DFT results

Compound & Space group & System & Method & Remark & Result & experiment \\
\hline
wurtzite ZnSe & P6$_{3}$mc, no. 186 & [11$\bar{2}$0] axis strained by +1%, remaining dimensions unchanged & GGA-PBEsol & - & E$_{strained}$ − E$_{unstrained}$ 0.583 meV per atom; stress along the uniaxial loading direction (positive for tension) 1.029 GPa & - \\
ZrS & P4/nmm, no. 129 & under biaxial strain of -0.8% in the (110) plane & r²SCAN & - & density of states within about 0.2 eV of the Fermi energy 0.644 states/eV per atom; E$_{strained}$ − E$_{unstrained}$ 2.232 meV per atom; avg. in-plane stress (+ = tension) -2.561 GPa & - \\
BeHg$_{3}$S$_{4}$ & I$\bar{4}$2m, no. 121 & under biaxial strain of -1% in the (001) plane & HSE & without LO-TO splitting & highest optical phonon frequency at Γ 503 cm^-1 & - \\
Ba$_{4}$SbTe$_{2}$Cl & I4/mmm, no. 139 & - & PET-MAD-S 1.6 (machine-learned potential) & - & lowest ω$_{opt}$(Γ) (< 0 if imaginary) 38.03 cm^-1 & - \\
AgAlS2 & P3m1 & - & WC & - & atomic volume 18.0 Å^3/atom & volume 18.14 Å³/atom (diffraction) \\
Pt2Mo-type MoNi$_{2}$ & Immm, no. 71 & - & HSE & doubtful: it includes the strain energy of another functional's geometry & ΔH$_{f}$ 0.06 eV per atom & - \\
ordered Rb$_{2}$Se$_{0.5}$Te$_{0.5}$ & P4/mmm, no. 123 & - & r²SCAN & - & CBM effective mass 0.33 m_e & - \\
BaScAgS2Se & Cmcm & at 3 GPa & HSE & - & calculated lowest direct bandgap 2.082 eV & - \\
Ba$_{2}$AuP & Fm$\bar{3}$m, no. 225 & - & vdW-DF2 & - & ΔH$_{f}$ -1.14 eV per atom & - \\
Y$_{3}$LuB$_{4}$ & Cm, no. 8 & - & WC & - & calculated electronic band gap 0.00 eV & - \\
ordered AlAs$_{0.75}$Sb$_{0.25}$ & Pmm2, no. 25 & under biaxial strain of +0.5% in the (001) plane & DD-r2SCANH & - & calculated electronic band gap 1.62 eV & - \\
Al$_{2}$SbBi & I$\bar{4}$2d, no. 122 & - & GGA-PBEsol & - & G$_{H}$ 25.79 GPa; polycrystalline Young's modulus (Hill) 65.68 GPa; elastic constant C$_{11}$ 71.88 GPa; elastic constant C$_{12}$ 36.40 GPa; elastic constant C$_{13}$ 36.61 GPa & - \\
ZrAuZnSn & Pmmm & - & r²SCAN & - & ΔH$_{f}$ -0.42 eV per atom & - \\
ordered Cd$_{0.4}$Hg$_{0.4}$Zn$_{0.2}$S & I$\bar{4}$m2, no. 119 & under biaxial strain of -1.5% in the (001) plane & GGA-PBEsol & without LO-TO splitting & highest optical phonon frequency at Γ 299 cm^-1 & - \\
CdCN$_{2}$ & R$\bar{3}$m, no. 166 & +4.5% shear, axes [0001] and [11$\bar{2}$0] & r²SCAN & without LO-TO splitting & highest optical phonon frequency at Γ 2074 cm^-1 & - \\
NbV$_{3}$W$_{2}$ & P3m1, no. 156 & - & PET-MAD-S 1.6 (machine-learned potential) & - & atomic volume 15.2 Å^3/atom & - \\
Rh$_{3}$Si$_{2}$ & C2/m, no. 12 & - & GGA-PBEsol & - & calculated electronic band gap 0.00 eV & - \\
Nb2VFe3Ir3Ni3 & P-1 & - & GGA-PBEsol & doubtful & density of states within about 0.4 eV of the Fermi energy 0.681 states/eV per atom; degree of spin polarisation around E$_{F}$ -32.04 %; G$_{H}$ 133.3 GPa; polycrystalline Young's modulus (Hill) 340.5 GPa; largest normal-mode wavenumber at the simulation cell's Brillouin-zone center 268.1 cm^-1; highest spin magnetic moment among all atomic sites 1.988 μ_B & - \\
Y2AlInCl8 & P-1 & - & rVV10 & - & lowest ω$_{opt}$(Γ) (< 0 if imaginary) -61.49 cm^-1 & - \\
Pd2PtSn & P4/mmm & - & revTPSS & doubtful: it includes the strain energy of another functional's geometry & E$_{mix}$ (ref. Pt$_{3}$Sn and Pd$_{3}$Sn, both Pm$\bar{3}$m) -13.61 meV per atom & - \\
SrCdS$_{2}$O$_{8}$ & R$\bar{3}$, no. 148 & - & r²SCAN & - & D$_{calc}$ 4.322 g/cm3; mean nearest-neighbor separation 1.659 Å; length of lattice vector a 4.911 Å; cell length c 21.64 Å; mean bond length between the Cd site and its 6 nearest neighbours 2.304 Å & - \\
herzenbergite (SnS) & - & under biaxial strain of +1% in the (100) plane & r²SCAN & - & calculated electronic band gap 1.32 eV & unstrained SnS (orthorhombic layered, Pnma): band gap 1.15 eV (80 K, optical absorption) \\
ordered In$_{0.5}$Ga$_{0.5}$P & P3m1, no. 156 & at a pressure of 0.5 GPa & HSE06@PBE & - & calculated electronic band gap 1.44 eV & In0.5Ga0.5P (alloy, F-43m) at ambient pressure: band gap 1.98 eV \\
LaBiRuAlO$_{6}$ & R3, no. 146 & at a pressure of 3 GPa & PBEsol+SOC & - & calculated electronic band gap 0.00 eV & - \\